At the r²SCAN, from the Fermi surface level, orthorhombic MnCo5Ga6 (space group #71) shows an average unscreened plasma frequency of 2.82 eV. According to r²SCAN, from the Fermi surface, tetragonal Mn2Ni (space group #139) has an average unscreened plasma frequency of 4.79 eV. According to r²SCAN, from the Fermi surface, Heusler Co2HfSn (space group Fm-3m) has an average unscreened plasma frequency of 3.33 eV. At the r²SCAN, from the Fermi surface level, Fe5Co6Al (space group Immm) shows an average unscreened plasma frequency of 5.93 eV. According to r²SCAN+rVV10, from the Fermi surface, hexagonal Ba2RhCu (space group #194) has an average unscreened plasma frequency of 2.04 eV. According to r²SCAN, from the Fermi surface, hexagonal UCoAl4 (space group #189) has an average unscreened plasma frequency of 1.55 eV. According to r²SCAN, from the Fermi surface, tetragonal Gd2CoAl4Ge2 (space group #139) has an average unscreened plasma frequency of 2.67 eV. At the r²SCAN, from the Fermi surface level, B2 NiSi shows an average unscreened plasma frequency of 5.91 eV. Experiment gives NiSi (Pnma) a plasma energy of 3.8 eV (Drude fit to optical constants). At the r²SCAN, from the Fermi surface level, hexagonal LaAl3Ge3 (space group #194) shows an average unscreened plasma frequency of 1.31 eV. At the r²SCAN, from the Fermi surface level, NbWSi (space group Pnma) shows an average unscreened plasma frequency of 4.01 eV. According to r²SCAN, from the Fermi surface, NiGe2 (space group Cmce) has an average unscreened plasma frequency of 5.18 eV. According to r²SCAN, from the Fermi surface, CaAl5 (space group Cmcm) has an average unscreened plasma frequency of 4.92 eV.